Compound; Symmetry; Method; Result; lab value
SnInO2F; P4mm, No. 99; r²SCAN+rVV10; "elastic constant (C11) 141 GPa; elastic constant (C12) 69.7 GPa; elastic constant (C13) 49.1 GPa; elastic constant (C33) 63.8 GPa; elastic constant (C44) 12.5 GPa; elastic constant (C66) 82.0 GPa"; -
Ba2AgSi3 (barium silver silicide); Fddd, No. 70; r²SCAN; volume 26.7 Å³ per atom; volume = 26.30 Å³/atom (diffraction)
BaRuVO6 (barium ruthenium vanadium oxide); P312, No. 149; r²SCAN; largest spin moment within a sphere 1.51 μB; -
MnFeCl6 (manganese iron chloride); C2/m, No. 12; r²SCAN+U+rVV10 shifted to the HSE06 gap; "refractive index at 589 nm (at 30° from a) 2.47; refractive index at 589 nm (along b) 2.48; refractive index at 589 nm (at 49° from c) 2.54"; -
La5Ir2AuIn2 intermetallic; P4/mbm, No. 127; r²SCAN; states at Fermi level with spin-orbit coupling 0.60 per eV per atom; -
BaSrAu; C2/m; r²SCAN+rVV10; "quadrupole coupling size (Sr) 4.41 MHz; highest NQR line (Sr) 0.717 MHz"; -
SbH; C2/m, No. 12; r²SCAN+rVV10; "mean Bader charge (Sb) 0.01 e; mean Bader charge (H) -0.01 e"; -
Ti3Si; I4/mmm; r²SCAN; "electrons per atom (filled shells, Ti 3d) 3.0; band centre from the Fermi level (filled shells, Ti 3d) -1.56 eV; electrons per atom (filled shells, Si 3p) 3.3; band centre from the Fermi level (filled shells, Si 3p) -3.43 eV"; -